Computed values

crystal & symmetry & case & expt. & functional & remark & volume [Å³/atom] \\
\hline
AlSb (aluminum antimonide) & P6$_3$/mmc & (0001)-plane biaxial strain: -2% & unstrained AlSb (F-43m): volume 28.86 Å³/atom (diffraction) & MACE-MPA-0 (machine-learned potential) & - & 23.4 \\
CaMgPd$_2$Ga$_2$ intermetallic & P-3m1 & - & - & MS2 & - & 18.9 \\
1T-PdSe$_2$ & P-3m1 & external pressure of 4 GPa & PdSe2 (Pbca) at ambient pressure: volume 21.20 Å³/atom (diffraction) & HSE06+D3(BJ) & - & 17.8 \\
PdPtGe (palladium platinum germanide) & P6$_3$mc & - & - & MS1 & - & 15.6 \\
Ga$_3$B$_4$As$_7$ & R3m & - & - & PET-OMat-S (machine-learned potential) & - & 17.9 \\
V$_2$AlC (vanadium aluminum carbide) & R3m & - & - & rVV10 & - & 12.1 \\
Cd4SSeTe2 & Cm & - & - & DFT-r2SCAN & - & 31.0 \\
MgTe (magnesium telluride) & R3m & - & MgTe (P63mc): volume 32.42 Å³/atom (diffraction) & PBEsol+D3(BJ) & - & 32.9 \\
InAl$_5$ intermetallic & Pmmm & - & - & MS-B86bl & - & 18.1 \\
MgZn3Se2Te2 & P3m1 & - & - & DFT-r2SCAN & - & 26.8 \\
ScTaB$_4$ (scandium tantalum boride) & P6/mmm & - & - & DFT-r2SCAN & - & 9.4 \\
TiZrBi intermetallic & I4/mmm & - & - & DFT-PBEsol & - & 21.6 \\
VMnIn intermetallic & I4mm & - & - & optB88-vdW & - & 14.9 \\
BaCuSn3 & I4mm & - & - & DFT-r2SCAN & - & 26.9 \\
Ti$_2$NbIr$_9$ intermetallic & P-3m1 & - & - & DFT (LDA) & - & 14.0 \\
CO2 & P42/mnm & - & CO2 (Pa-3): volume 14.82 Å³/atom (150 K, diffraction) & HSE06+D3 & doubtful: two programs disagree under rVV10 & 15.1 \\
HfZrS$_3$Te & Cm & (100)-plane biaxial strain: +0.75% & - & rVV10 & - & 25.8 \\
TaPt$_2$SeS$_4$Te & Cm & - & - & HSE06+D3(BJ) & - & 19.4 \\
LiTaPtCd intermetallic & F-43m & - & - & DFT (LDA) & - & 15.1 \\
Ag$_4$Al$_3$ intermetallic & Immm & (001)-plane biaxial strain: -2% & - & HISS & - & 16.2 \\
Mg$_5$CdS$_3$Se$_3$ & Pmm2 & - & - & DFT-r2SCAN & - & 19.6 \\
MoHgInF$_6$ (molybdenum mercury indium fluoride) & P312 & - & - & mBEEF & - & 22.0 \\
Tl2PdF3Br & Amm2 & - & - & GAM & doubtful: it relaxed to a cell whose proportions differ from the given one's by over 8% & 24.3 \\
PtPd intermetallic & P-6m2 & - & - & DFT-PBEsol & - & 14.8 \\